Simulation summary

| Compound | Space group | System | Functional | Remark | Theoretical band gap [eV] | experiment |
|---|---|---|---|---|---|---|
| ordered Sn0.5Si0.5O2 (010) | No. 65 | 16.1 Å thick layer | GGA-PBEsol | - | 1.47 | - |
| Cd2SnGeO6 | No. 146 | - | WC | - | 0.86 | - |
| Li2NbBiO6 (11-20) | No. 148 | 10.4 Å thick layer | GGA-PBEsol | - | 1.03 | - |
| GeTiO3 | No. 148 | - | HSEsol | - | 1.94 | - |
| fcc Ir | No. 225 | - | r2SCAN+rVV10 | - | 0.00 | band gap = 0 eV (fcc, a metal, no gap) |
| orthorhombic Sb2Se3 | Pnma | sheet, 2 layers | HSE06@PBE | - | 1.22 | bulk Sb2Se3 (Pnma): band gap = 1.15 eV |
| Nb3SnSe5S3 | - | ultrathin sheet | WC | - | 0.00 | - |
| rhombohedral CrCl3 | - | - | DFT-LDA | - | 1.37 | optical gap = 1.76 eV (single crystal, low-temperature absorbance) |
| In3Ga2P2As3 | R3m | (11-20) surface, 6.2 Å film | HSE | - | 1.04 | - |
| AgAl (11-20) | No. 187 | 10.2 Å thick layer | GGA-PBE | - | 0.00 | - |
| Hf4PtCd (100) | No. 12 | 22.6 Å thick layer | r²SCAN | - | 0.00 | - |
| Mg2Zn3S5 | R3m | (11-20) surface, 3.9 Å film | GGA-PBEsol | - | 3.09 | - |
| MgGeAs2 | I-42d | - | PBE+D3(BJ) | - | 0.54 | - |
| NiSi | No. 59 | - | vdW-DF2 | doubtful: it relaxed to a cell whose proportions differ from the given one's by over 8% | 0.00 | NiSi (Pnma): band gap = 0 eV (a metal, no gap) |
| orthorhombic RuB2 (100) | - | 8.6 Å thick layer | r²SCAN | - | 0.00 | bulk RuB2 (orthorhombic layered, puckered boron honeycomb, Pmmn): band gap = 0 eV (metallic, no gap) |
| MoCoSi | No. 62 | - | GGA-PBEsol | - | 0.00 | - |
| rutile SnO2 | - | - | HSE | - | 2.40 | band gap = 3.6 eV (tetragonal) |
| Al5Ga3PAs7 | No. 8 | - | GGA-PBE | - | 1.22 | - |
| ordered Hf0.5Ti0.5O2 | No. 18 | - | GGA-PBEsol | - | 2.72 | Hf0.5Ti0.5O2 (orthorhombic, Pbcn): optical gap = 3.42 eV (film, annealed, indirect allowed transition, XPS Hf:Ti 0.38:0.62, optical absorption) |
| ordered Sc0.75Al0.25N | No. 12 | - | DFT-LDA | - | 0.17 | - |
| InAlN2 | R3m | (11-20) surface, 6.6 Å film | HSE06@PBE | - | 1.99 | Al0.5In0.5N (alloy, wurtzite, P63mc): optical gap = 2.56 eV (film, sputtered on sapphire, degenerate n-type 10^20-10^21 cm-3, Burstein-Moss shifted) |
| Ge2Sb2Se3S2 | No. 8 | - | HSE | doubtful: the gap is so narrow that the bands may be crossed or inverted | 0.14 | - |
| CuZr2 | I4/mmm | (001) surface, 22.1 Å film | WC | - | 0.00 | bulk CuZr2 (I4/mmm): band gap = 0 eV (a metal, no gap) |
| ordered SnS1.5Se0.5 | No. 26 | - | PBEsol+D3(BJ) | - | 0.59 | - |
| Bi2Ta3NbGe4Sb2 | No. 107 | - | PBE+rVV10L | - | 0.00 | - |
| Li2GaAlO4 | C2/m | (010) surface, 7.1 Å film | r2SCAN+rVV10 | - | 3.17 | - |
| Hf2ZrTiO8 | No. 111 | - | GW (G0W0 from PBE) | - | 5.27 | - |
| 3R-MoSe2 | No. 160 | ultrathin sheet, 4L | PBE0@PBE | - | 1.93 | MoSe2 (3-layer polytype, R3m): optical gap = 1.51 eV (nanostructure, 2 layers, photoluminescence) |
| ordered In0.5Al0.5Sb (11-20) | No. 156 | 6.8 Å thick layer | DFT-LDA | - | 0.52 | - |
| MgZn2SeTe2 (100) | No. 44 | 4.3 Å thick layer | PBE0@PBE | - | 4.02 | - |
| TiAsTe (100) | No. 71 | 5.3 Å thick layer | DFT-LDA | - | 0.00 | - |
| Ga2Al3P2As3 | R3m | (11-20) surface, 5.9 Å film | GGA-PBE | - | 0.32 | - |